Relaxed structures from a DFT study of H on O's site in MgAl2O4 (Fd-3m)

They can include metastable forms and reference structures, such as a clean host or a free molecule. Learned potentials proposed many of the starting structures, and made any amorphous part.

A periodic cell (Al24HMg12O47, charge -1), relaxed in r2SCAN with forces of up to 0.10 eV/Å left:
84
Lattice="-8.0847 -4.0424 4.0424 -4.0424 4.0424 8.0847 -4.0424 8.0847 -4.0424" pbc="T T T"
Al -4.041 6.088 -2.043
O -5.952 6.193 -1.928
O -9.994 3.96 -0.111
O -4.16 6.172 -0.123
O -5.961 7.975 -0.112
Al -2.01 2.03 -0.012
Al -8.062 4.024 -0.015
O -6.128 4.172 0.048
Al -6.061 6.065 -0.015
O -3.921 1.92 0.108
O -7.984 5.934 0.096
Mg -7.08 1.048 1.035
Mg -7.079 9.098 1.013
Mg -10.994 5.22 1.128
O -3.918 0.115 1.923
O -10.227 1.914 1.895
O -2.123 1.925 1.907
O -7.822 4.07 1.851
O -6.172 5.959 1.89
Al -2 0.018 2.014
Al -4.021 2.029 2.023
Al -6.001 4.053 1.979
Al -8.134 6.008 1.992
O -8.222 -0.097 2.1
O -5.902 2.154 2.102
O -12.232 3.96 2.127
O -4.111 3.955 2.123
O -8.193 7.959 2.116
H -9.739 4.84 2.371
Mg -9.156 3.168 2.964
Mg -5.077 7.065 3.043
Mg -5.072 -0.991 3.056
O -8.201 -1.893 3.92
O -10.021 -0.098 3.899
O -4.141 2.149 3.931
O -5.928 3.962 3.917
O -8.246 6.134 3.877
O -10.005 7.963 3.931
Al -8.115 0.055 4.007
Al -6.084 2.066 4.019
Al -4.024 4.052 4.042
Al -10.132 6.013 3.987
Al -8.116 8.092 4.006
O -6.222 0.203 4.053
O -8.015 1.997 4.106
Al -12.137 4.025 4.06
O -12.028 5.935 4.14
O -6.202 8.196 4.135
O -7.989 10.006 4.133
O -10.271 4.075 4.295
Mg -11.086 1.048 5.041
Mg -7.093 5.048 5.027
Mg -11.111 9.1 5.044
O -8.07 0.205 5.899
O -6.192 1.916 5.93
O -3.932 4.164 5.948
O -10.233 5.96 5.949
O -7.986 8.196 5.92
Al -6.122 -0.078 6.003
Al -8.102 2.067 6.037
O -12.072 4.172 5.992
Al -6.084 8.093 6.037
Al -10.142 4.055 6.118
Al -12.138 6.065 6.06
O -5.971 6.174 6.15
O -10.02 2.155 6.218
O -8.204 3.963 6.193
O -14.051 6.193 6.169
O -12.234 7.975 6.161
Mg -9.066 -0.99 7.049
Mg -9.078 7.064 7.044
Mg -5.065 3.04 7.056
O -8.191 2.15 7.98
O -9.998 3.956 8.009
O -12.245 6.171 7.962
Al -10.098 2.03 8.1
Al -8.08 4.053 8.097
Al -14.165 6.088 8.08
O -10.198 0.116 8.203
O -12.013 1.92 8.2
O -6.173 4.164 8.189
O -10.215 1.926 9.998
Al -10.108 0.018 10.122
Al -12.133 2.031 10.111
